- Sc2Te3 in R-3m: DFT (r2SCAN) volume 31.1 Å³ per atom [experiment: Sc2Te3 (Fddd): volume 29.41 Å³/atom (298 K, diffraction)]
- Ca1 O2 Y2 in I4/mmm, no. 139: r2SCAN+rVV10 volume 26.1 Å³ per atom
- TlSr2ScV2O10 in P-1: DFT (r2SCAN) volume 14.5 Å³ per atom
- Ba1 In4 Se5 Sr2 in P-3m1, no. 164: r2SCAN+rVV10 volume 30.1 Å³ per atom
- Al2 Cd2 Hf8 N5 in P-3m1, no. 164: DFT (r2SCAN) volume 15.6 Å³ per atom
- Ac1 F5 Rb2 in Cmcm, no. 63: DFT (r2SCAN) volume 19.8 Å³ per atom
- Na2CaHfTe4 in P2/m: DFT (r2SCAN) volume 30.6 Å³ per atom
- vaterite LuBO3 in C2/c, no. 15: r2SCAN0 volume 10.3 Å³ per atom [experiment: LuBO3 (R-3c): volume 11.31 Å³/atom (diffraction)]
- Ca3CdO4 in Pm-3m: DFT (r2SCAN) volume 13.5 Å³ per atom
- RbBaTa2Nb3O9 in P4mm: DFT (r2SCAN) volume 13.2 Å³ per atom
- Ge1 O6 Si2 in C2, no. 5: r2SCAN+rVV10 volume 12.5 Å³ per atom
- Ba1 O4 S1 in I41/amd, no. 141: DFT (r2SCAN) volume 14.4 Å³ per atom [experiment: Ba1 O4 S1 (Pnma): volume 14.46 Å³/atom (diffraction)]
- Ge2TeSe in P63mc: r2SCAN+rVV10 volume 26.0 Å³ per atom
- Al31 As16 Ge2 Sb15 in P1, no. 1: HSEsol volume 25.3 Å³ per atom
- Co1 Ni1 Pt1 in Imm2, no. 44: DFT (r2SCAN) volume 12.4 Å³ per atom
- Se2 Ta1 in R-3m, no. 166: r2SCAN+D4 volume 22.6 Å³ per atom [experiment: Se2 Ta1 (P63/mmc): volume 21.75 Å³/atom (diffraction)]
- Cu3 Li5 Te4 in P-43m, no. 215: r2SCAN+rVV10 volume 19.1 Å³ per atom
- Mo16 Na1 O56 Tc1 Zn6 in P1, no. 1: DFT (r2SCAN) volume 18.2 Å³ per atom
- Ca5 Ge4 in Pnma, no. 62: DFT (r2SCAN) volume 26.1 Å³ per atom
- Al1 B4 C6 N2 in Amm2, no. 38: DFT (r2SCAN) volume 10.8 Å³ per atom
- Ce1 Hf7 O16 in P1, no. 1: DFT (r2SCAN) volume 11.5 Å³ per atom
- Be2 Fe5 Ta3 in P4/mbm, no. 127: DFT (r2SCAN) volume 12.1 Å³ per atom
- H5 N8 O2 Re3 W2 in Cm, no. 8: r2SCAN+rVV10 volume 9.1 Å³ per atom
- CsSeS3 in C2: r2SCAN+rVV10 volume 32.4 Å³ per atom
- In1 Pb1 Sc1 Se6 Te1 in C2, no. 5: r2SCAN+rVV10 volume 28.3 Å³ per atom
- N7 Ti6 in R-3m, no. 166, spin-restricted: DFT (r2SCAN) volume 9.5 Å³ per atom
- Ge2 N1 Ti2 in P63/mmc, no. 194: DFT (PBEsol) volume 13.7 Å³ per atom
- In1 N1 in Pnnm, no. 58: DFT (r2SCAN) volume 15.8 Å³ per atom [experiment: In1 N1 (P63mc): volume 15.39 Å³/atom (diffraction)]
- CrNi23Sn8 in Amm2: DFT (r2SCAN) volume 12.7 Å³ per atom
- In2 S1 Se2 in R-3m, no. 166: r2SCAN+rVV10 volume 24.5 Å³ per atom
- Hf3 Mo5 Si4 in Pm, no. 6: DFT (r2SCAN) volume 16.0 Å³ per atom
- ZrSnO3 in R-3: r2SCAN+rVV10 volume 17.2 Å³ per atom